## Mg₂Ti₂Ir₂InAl (space group P-4m2), (001)-plane biaxial strain: +1%, cell clamped out of plane
DFT (LDA) results
calculated E_g^dir: 0.955 eV

## Sr₂CuGaO₃S (space group P4/nmm), strained +1.8% in shear between [001] and [110]
DFT-PBEsol results
calculated E_g^dir: 0.768 eV
expt.: unstrained Sr2CuGaO3S (P4/nmm): band gap 2.43 eV (powder, diffuse reflectance)

## GeSi₅ (space group P2/c), (001)-plane biaxial strain: +3%, cell clamped out of plane
GFN1-xTB (tight binding) results
calculated E_g^dir: 0.349 eV

## hexagonal beta-CuCNS, strained +2.25% in shear between [0001] and [11-20]
GLLB-SC results
calculated E_g^dir: 4.097 eV
expt.: CuCNS (rhombohedral beta-CuCNS, R3m): smallest direct gap 3.84 eV (film, UV-vis absorption)

## C₆H₃I₃ (space group P2₁2₁2₁), external pressure of 1.5 GPa
mTASK results
calculated E_g^dir: 3.988 eV

## zinc aluminum oxide ZnAl₂O₄ (space group P-42m), same cell size and shape as CdAl₂O₄
PBEsol+D3 results
calculated E_g^dir: 2.421 eV

## TaF3Br (space group C2/m)
GW (G₀W₀@HSE06) results
calculated E_g^dir: 4.822 eV

## C₂H₈ClNOGe (space group P-1)
rev-vdW-DF2 results
calculated E_g^dir: 3.899 eV